First-principles data

CsAgO (#139), I4/m starting geometry; PBEsol; volumetric mass density: 5.404 g/cm³; average nearest-neighbour interatomic distance: 2.338 angstrom; lattice parameter along the a axis: 10.13 angstrom; c-axis length: 6.145 angstrom; shortest distance between silver and a neighbouring atom: 2.035 angstrom; vs measured: a = 10.243, c = 6.168 Å (diffraction); CsAgO (KAgO type, I-4): density 5.26 g/cm³ (X-ray density)
Cu6S5Se (#156); PBEsol; volumetric mass density: 4.962 g/cm³; average nearest-neighbour interatomic distance: 2.225 angstrom; lattice parameter along the a axis: 3.606 angstrom; c-axis length: 18.44 angstrom; average distance from the Cu site to its 4 nearest neighbors: 2.243 angstrom
AlAs, biaxially strained by -1% in the (001) plane; r²SCAN; volumetric mass density: 3.741 g/cm³; average nearest-neighbour interatomic distance: 2.449 angstrom; min. Al–1NN distance: 2.449 angstrom; longest Al–X distance (X = first-shell neighbor): 2.449 angstrom; εzz (z normal to the (001) plane): 0.941 %; vs measured: unstrained AlAs (zincblende, F-43m): density 3.76 g/cm³
InAl2P3 (#156); rVV10; volumetric mass density: 3.594 g/cm³; average nearest-neighbour interatomic distance: 2.566 angstrom; lattice parameter along the a axis: 3.592 angstrom; c-axis length: 10.82 angstrom; average distance from the P site to the atoms in its nearest-neighbour shell: 3.036 angstrom
Al4N3P (#187); PBE+D3(BJ); volumetric mass density: 2.185 g/cm³; average nearest-neighbour interatomic distance: 1.952 angstrom; lattice parameter along the a axis: 3.380 angstrom; c-axis length: 13.89 angstrom; average distance from the Al site to its 3 nearest neighbors: 1.952 angstrom
NaSbSe2 (#166); PBEsol; volumetric mass density: 4.960 g/cm³; average nearest-neighbour interatomic distance: 2.906 angstrom; lattice parameter along the a axis: 4.088 angstrom; c-axis length: 21.01 angstrom; average distance from the Sb site to its 6 nearest neighbors: 2.871 angstrom; vs measured: NaSbSe2 (β, NaCl type, high-temperature modification, Fm-3m): density 4.68 g/cm³ (directly measured, not X-ray density)
Sn2CdSeTe2 (P3m1); PBEsol; volumetric mass density: 6.739 g/cm³; average nearest-neighbour interatomic distance: 3.001 angstrom; lattice parameter along the a axis: 4.318 angstrom; c-axis length: 10.44 angstrom; average distance from the Cd site to its 6 nearest neighbors: 2.951 angstrom
Zn2Br3I (P-6m2); LDA; volumetric mass density: 4.829 g/cm³; average nearest-neighbour interatomic distance: 2.529 angstrom; lattice parameter along the a axis: 4.382 angstrom; c-axis length: 10.29 angstrom; average distance from the Zn site to its 5 nearest neighbors: 2.547 angstrom
Zn3SeTe2 (#12); r²SCAN; volumetric mass density: 6.638 g/cm³; average nearest-neighbour interatomic distance: 2.671 angstrom; lattice parameter along the a axis: 20.54 angstrom; lattice parameter b: 3.911 angstrom; c-axis length: 6.971 angstrom; β (conventional cell): 108.6 degrees
PtPdSi (#215); PBE; volumetric mass density: 11.60 g/cm³; average nearest-neighbour interatomic distance: 2.480 angstrom; lattice parameter along the a axis: 5.736 angstrom
PdNiGeSi (#11); PBEsol; volumetric mass density: 7.945 g/cm³; average nearest-neighbour interatomic distance: 2.359 angstrom; lattice parameter along the a axis: 5.406 angstrom; lattice parameter b: 3.428 angstrom; c-axis length: 5.997 angstrom; β (conventional cell): 90.35 degrees
WN (#139); PBE+D3(BJ); volumetric mass density: 13.98 g/cm³; average nearest-neighbour interatomic distance: 2.083 angstrom; lattice parameter along the a axis: 2.825 angstrom; c-axis length: 11.78 angstrom; average distance from the W site to its 4 nearest neighbors: 2.083 angstrom; vs measured: WN (hexagonal, P-6m2): density 15940 kg/m³, or 15.94 g/cm³